DFT results

PBEsol gives Ga2AlN3 (space group P3m1, trigonal) a lattice constant a of 3.152 Å, a lattice constant c of 7.719 Å, a density of 5.212 g/cm³, a mean distance to the nearest neighbour of 1.918 Å, a shortest distance from Ga to its first shell of neighbours of 1.937 Å and a longest distance from Ga to its first shell of neighbours of 1.958 Å. PBEsol gives PbCdS2O6 (space group Pm, monoclinic) (+3% uniaxial strain along [001]) a lattice constant a of 4.351 Å, a lattice constant b of 5.215 Å, a lattice constant c of 6.396 Å, a density of 5.847 g/cm³, a mean distance to the nearest neighbour of 1.736 Å and a longest distance from Cd to its first shell of neighbours of 2.482 Å. PBE gives ZrTe (space group P-6m2, hexagonal) a lattice constant a of 3.785 Å, a lattice constant c of 3.880 Å, a density of 7.547 g/cm³, a mean distance to the nearest neighbour of 2.922 Å, a shortest distance from Zr to its first shell of neighbours of 2.922 Å and a longest distance from Zr to its first shell of neighbours of 2.922 Å. In the lab, it shows a = 3.763, c = 3.862 Å (diffraction). PBE+U gives SrCrBO4 (space group Ccc2, orthorhombic) a lattice constant a of 8.823 Å, a lattice constant b of 15.71 Å and a lattice constant c of 6.371 Å. PBEsol gives Pd2LiBi (space group Fm-3m, cubic) a lattice constant a of 6.446 Å, a density of 10.63 g/cm³ and a mean distance to the nearest neighbour of 2.791 Å. r2SCAN predicts that HfRhGe (space group P-62m, hexagonal) (-1% uniaxial strain along [0001]) has a lattice constant a of 6.596 Å, a lattice constant c of 3.874 Å, a density of 12.08 g/cm³, a mean distance to the nearest neighbour of 2.605 Å, a shortest distance from Hf to its first shell of neighbours of 2.761 Å and a longest distance from Hf to its first shell of neighbours of 3.409 Å. In the lab, unstrained HfRhGe (P-62m) shows a = 6.591, c = 3.882 Å (X-ray powder diffraction). PBEsol gives TiTaW2Mo4 (space group P4/mmm, tetragonal) (+2.25% biaxial strain in the (001) plane) a lattice constant a of 4.556 Å, a lattice constant c of 6.196 Å, a density of 12.66 g/cm³, a mean distance to the nearest neighbour of 2.752 Å, a shortest distance from Mo to its first shell of neighbours of 2.750 Å and a longest distance from Mo to its first shell of neighbours of 2.759 Å. PBE+U predicts that Na4MnAuO5 (space group Cmcm) has a lattice constant a of 9.647 Å, a lattice constant b of 5.982 Å and a lattice constant c of 10.39 Å. rVV10 gives CoI2 (space group C2/m, monoclinic) a lattice constant a of 14.20 Å, a lattice constant b of 3.920 Å, a lattice constant c of 6.916 Å, a density of 6.094 g/cm³, a mean distance to the nearest neighbour of 2.698 Å and a β of the conventional cell of 117.7 °. Experimentally, CoI2 (P-3m1) has a density of 5.6 g/cm³. PBEsol gives PdNiGe2 (space group Pmn21, orthorhombic) a lattice constant a of 3.485 Å, a lattice constant b of 5.574 Å, a lattice constant c of 5.989 Å, a density of 8.859 g/cm³, a mean distance to the nearest neighbour of 2.405 Å and a shortest distance from Ni to its first shell of neighbours of 2.412 Å. PBE predicts that Sm2Fe15Co2 (space group Cm, monoclinic) has a lattice constant a of 9.672 Å, a lattice constant b of 8.515 Å, a lattice constant c of 6.411 Å and a β of the conventional cell of 100.3 °. PBE predicts that Ga5AlN6 (space group Cm, monoclinic) (+3% biaxial strain in the (001) plane) has a lattice constant a of 12.16 Å, a lattice constant b of 3.299 Å, a lattice constant c of 7.471 Å, a density of 5.291 g/cm³, a mean distance to the nearest neighbour of 1.964 Å and a shortest distance from Al to its first shell of neighbours of 1.905 Å. PBEsol gives ZrTiNbN3 (space group Imm2, orthorhombic) (-0.8% biaxial strain in the (001) plane) a lattice constant a of 3.066 Å, a lattice constant b of 4.359 Å, a lattice constant c of 9.396 Å, a density of 7.247 g/cm³, a mean distance to the nearest neighbour of 2.150 Å and a shortest distance from Ti to its first shell of neighbours of 2.102 Å. PBE predicts that ZrTiN2O (space group Cc) (-2% biaxial strain in the (001) plane) has a lattice constant a of 8.907 Å, a lattice constant b of 5.307 Å, a lattice constant c of 5.801 Å, a density of 5.262 g/cm³, a mean distance to the nearest neighbour of 1.945 Å and a shortest distance from O to its first shell of neighbours of 1.975 Å. PBEsol predicts that an isolated sheet of ordered PbS0.5Se0.5 (+1% uniaxial strain along a shortest lattice vector) has a lattice constant a of 4.294 Å, a lattice constant b of 4.229 Å, a mean distance to the nearest neighbour of 2.722 Å, a height between the outermost atoms of 2.775 Å, a shortest distance from Se to its first shell of neighbours of 2.775 Å and a longest distance from Se to its first shell of neighbours of 3.022 Å. LDA predicts that InScZnO4 (space group R3m) (-1% biaxial strain in the (0001) plane) has a lattice constant a of 3.337 Å, a lattice constant c of 26.33 Å, a density of 5.673 g/cm³, a mean distance to the nearest neighbour of 2.001 Å, a shortest distance from Sc to its first shell of neighbours of 1.927 Å and a longest distance from Sc to its first shell of neighbours of 2.119 Å. PBE predicts that Li3PS4 (space group I-42m) (-0.75% biaxial strain in the (110) plane) has a lattice constant a of 5.584 Å, a lattice constant c of 10.12 Å, a density of 1.896 g/cm³, a mean distance to the nearest neighbour of 2.209 Å, a shortest distance from Li to its first shell of neighbours of 2.401 Å and a longest distance from Li to its first shell of neighbours of 2.569 Å. r2SCAN predicts that GaSnB2 (space group R-3m, rhombohedral) (at 7.5 GPa) has a lattice constant a of 3.346 Å, a lattice constant c of 15.78 Å, a density of 6.839 g/cm³ and a mean distance to the nearest neighbour of 2.299 Å. PBEsol predicts that BaMn2Sb2 (space group I4/mmm, tetragonal) (+1.2% uniaxial strain along [110]) (remark: not the ground state) has a lattice constant a of 4.466 Å, a lattice constant c of 12.43 Å, a density of 6.575 g/cm³, a mean distance to the nearest neighbour of 2.831 Å, a shortest distance from Mn to its first shell of neighbours of 2.649 Å and a longest distance from Mn to its first shell of neighbours of 2.649 Å. As measured, unstrained BaMn2Sb2 (I4/mmm) has a = 4.39, c = 14.28 Å (single crystal, 6 K, single-crystal neutron diffraction). PBEsol predicts that BaSrTi2O6 (space group P4/mmm) has a lattice constant a of 3.935 Å, a lattice constant c of 7.865 Å, a density of 5.682 g/cm³ and a mean distance to the nearest neighbour of 2.119 Å. PBEsol predicts that bütschliite K2CaC2O6 has a lattice constant a of 5.376 Å, a lattice constant c of 18.00 Å, a density of 2.635 g/cm³, a mean distance to the nearest neighbour of 1.665 Å, a shortest distance from K to its first shell of neighbours of 2.817 Å and a longest distance from K to its first shell of neighbours of 2.951 Å. As measured, it has a = 5.387, c = 18.16 Å (diffraction) and a density of 2.61 g/cm³ (buetschliite). PBEsol predicts that Li2Sn2C3 (space group R3m) has a lattice constant a of 3.493 Å, a lattice constant c of 27.56 Å, a density of 4.915 g/cm³, a mean distance to the nearest neighbour of 2.160 Å, a shortest distance from Sn to its first shell of neighbours of 2.118 Å and a longest distance from Sn to its first shell of neighbours of 2.213 Å. PBEsol gives BaIn2 (space group P4/nmm, tetragonal) a lattice constant a of 4.954 Å, a lattice constant c of 8.113 Å, a density of 6.120 g/cm³, a mean distance to the nearest neighbour of 3.231 Å, a shortest distance from In to its first shell of neighbours of 3.062 Å and a longest distance from In to its first shell of neighbours of 3.062 Å. r2SCAN predicts that NbW2Mo3 (space group Cmm2) (+3% biaxial strain in the (010) plane) has a lattice constant a of 3.272 Å, a lattice constant b of 4.384 Å, a lattice constant c of 13.91 Å, a density of 12.45 g/cm³, a mean distance to the nearest neighbour of 2.735 Å and a shortest distance from Mo to its first shell of neighbours of 2.735 Å. PBE gives Mg4Zn3O7 (space group Imm2, orthorhombic) (+1% biaxial strain in the (010) plane) a lattice constant a of 3.066 Å, a lattice constant b of 4.246 Å, a lattice constant c of 21.44 Å, a density of 4.825 g/cm³, a mean distance to the nearest neighbour of 2.123 Å and a shortest distance from O to its first shell of neighbours of 2.123 Å. PBEsol gives CaTiCl5 (space group C2/c, monoclinic) (+0.75% uniaxial strain along [001]) a lattice constant a of 10.93 Å, a lattice constant b of 7.754 Å, a lattice constant c of 9.322 Å, a density of 2.443 g/cm³, a mean distance to the nearest neighbour of 2.427 Å and a shortest distance from Ti to its first shell of neighbours of 2.338 Å. PBE+U gives CsYV2O7 (space group Pmc21, orthorhombic) a lattice constant a of 10.78 Å, a lattice constant b of 5.249 Å and a lattice constant c of 5.419 Å. PBEsol gives ordered Sr0.5Ca0.5SnO3 (space group Fm-3m, cubic) (at 2.5 GPa) a lattice constant a of 8.030 Å, a density of 5.914 g/cm³, a mean distance to the nearest neighbour of 2.174 Å, a shortest distance from Sn to its first shell of neighbours of 2.008 Å, a longest distance from Sn to its first shell of neighbours of 2.008 Å and a change in volume of -1.484 %. PBE gives Y3TaO7 (space group Cmcm, orthorhombic) (-2% biaxial strain in the (001) plane) a lattice constant a of 7.305 Å, a lattice constant b of 10.34 Å, a lattice constant c of 7.621 Å, a density of 6.459 g/cm³, a mean distance to the nearest neighbour of 2.088 Å and a shortest distance from Y to its first shell of neighbours of 2.177 Å. PBEsol predicts that Pb2CuWO6 (space group I4/m, tetragonal) (+3% uniaxial strain along [001]) has a lattice constant a of 5.293 Å, a lattice constant c of 9.142 Å, a density of 9.825 g/cm³, a mean distance to the nearest neighbour of 2.077 Å, a shortest distance from Cu to its first shell of neighbours of 1.930 Å and a longest distance from Cu to its first shell of neighbours of 1.930 Å. PBEsol gives BaTiO2S (space group P4/mmm) a lattice constant a of 4.088 Å, a lattice constant c of 4.759 Å, a density of 5.203 g/cm³ and a mean distance to the nearest neighbour of 2.281 Å. PBE+D3(BJ) gives MoVS4 (space group P-6m2, hexagonal) (+1.5% biaxial strain in the (0001) plane) a lattice constant a of 3.192 Å, a lattice constant c of 11.76 Å, a density of 4.404 g/cm³, a mean distance to the nearest neighbour of 2.383 Å, a shortest distance from Mo to its first shell of neighbours of 2.408 Å and a longest distance from Mo to its first shell of neighbours of 2.408 Å.